zincblende SiGe by WC => volume 21.4 Å³ per atom
Na2HgSiTe4 (I-42m, #121) by DFT (PBEsol) (remark: doubtful: the gap is so narrow that the bands may be inverted) => mean electron effective mass 0.13 electron masses
intermetallic YPdZn (Cmcm, #63) by PET-OMAD-S (machine-learned potential) => lowest optical phonon at the zone centre (negative if imaginary) 88.78 cm⁻¹
NaInSiF6 (P312, #149) by PET-MAD-S 1.6 (machine-learned potential) (remark: without LO-TO splitting) => highest zone-center phonon frequency 689 cm⁻¹
Na2MgSnSe4 (sodium magnesium tin selenide) (I-4, #82) by DFT (r2SCAN) => lowest optical phonon at the zone centre (negative if imaginary) 55.85 cm⁻¹, mean electronic relative permittivity 4.453, long-wavelength refractive index (mean over directions) 2.110, birefringence (extraordinary less ordinary index) 0.022
WNbSi2 (tungsten niobium silicide) (P4mm, #99) by DFT (PBEsol) => resistivity at 300 K 28.4 μΩ cm
BaSe2S (P-421m) by DFT (PBEsol) => elastic Debye temperature 223.7 K
KCu2SbSe4 (I-42m, #121) by hybrid DFT (HSE06) (remark: doubtful) => calculated band gap 1.15 eV
Cs2SnHgBr6 (cesium tin mercury bromide) (R-3, #148) by DFT (PBEsol) (remark: doubtful: the gap is so narrow that the bands may be crossed or inverted) => calculated smallest direct gap 0.987 eV
ZnAl2Se4 (zinc aluminum selenide) (I-42m, #121), -1% biaxial strain in the (110) plane by DFT (PBEsol) (remark: without LO-TO splitting) => highest zone-center phonon frequency 406 cm⁻¹
GaAl2PAs2 (I-4m2), +1% uniaxial strain along [001] by hybrid DFT (HSE06) => calculated smallest direct gap 2.254 eV
Ta3NbHf2C6 (tantalum niobium hafnium carbide) (P3m1, #156) by TPSS => volume 11.6 Å³ per atom
Li2AgCl3 (lithium silver chloride) (Immm, #71) by DFT (r2SCAN) => mean electron effective mass 0.46 electron masses
KMnSe2 (potassium manganese selenide) (I-4m2, #119) by hybrid DFT (HSE06) (remark: doubtful: it relaxed to a cell whose proportions differ from the given one's by over 8%) => volume 27.5 Å³ per atom
SrCaNBr (R-3m, #166) by SCAN+rVV10 => mean electron effective mass 0.54 electron masses
Cs2MgI3Cl (Immm, #71) by hybrid DFT (HSE06) => volume 42.2 Å³ per atom
intermetallic CoNi2IrAl4 (Pmmm, #47) by SOGGA => volume 12.0 Å³ per atom
Nb2C (niobium carbide) (P-3m1, #164), +1.6% biaxial strain in the (10-10) plane by DFT (PBEsol) => density of states within about 0.2 eV of the Fermi level 0.427 states/eV per atom, mean Fermi velocity 4.076 10⁵ m/s, energy relative to the unstrained cell 5.842 meV/atom, mean in-plane stress, positive in tension 5.055 GPa
hexagonal CdSe by DFT (r2SCAN) => mean lattice thermal conductivity at 300 K 8.234 W/(m K), lattice thermal conductivity across the c axis at 300 K 8.106 W/(m K), lattice thermal conductivity along the c axis at 300 K 8.489 W/(m K), mean lattice thermal conductivity at 300 K with a single isotope of each element 8.451 W/(m K) [observed: thermal conductivity = 6.2 W/(m K) (wurtzite, single crystal), thermal conductivity = 6.2 W/(m K) (hexagonal, point group 6mm, single crystal, in the basal plane, 293 K), thermal conductivity = 6.9 W/(m K) (hexagonal, point group 6mm, single crystal, along c, 293 K)]
ZnV2O6 (zinc vanadium oxide) (Amm2, #38), +2% biaxial strain in the (001) plane, other dimensions held by DFT (r2SCAN) (remark: without LO-TO splitting) => highest zone-center phonon frequency 1080 cm⁻¹ [observed: unstrained ZnV2O6 (C2/m): highest zone-centre phonon = 914 cm⁻¹ (powder, Raman)]
MgSc2SnO6 (R3) by DFT (PBEsol) (remark: without LO-TO splitting) => highest zone-center phonon frequency 633 cm⁻¹
Ni2AlGe (nickel aluminum germanide) (P4/mmm, #123) by DFT (PBEsol) => density of states within about 0.4 eV of the Fermi level 0.358 states/eV per atom, highest zone-centre vibration of the computed cell 325.2 cm⁻¹
Co4Al2InGe (Pmmm) by hybrid DFT (HSE06) (remark: doubtful) => highest zone-centre vibration of the computed cell 310.9 cm⁻¹
Ba3SrTa2O9 (barium strontium tantalum oxide) (P-3m1, #164) by hybrid DFT (HSE06) => calculated band gap 4.97 eV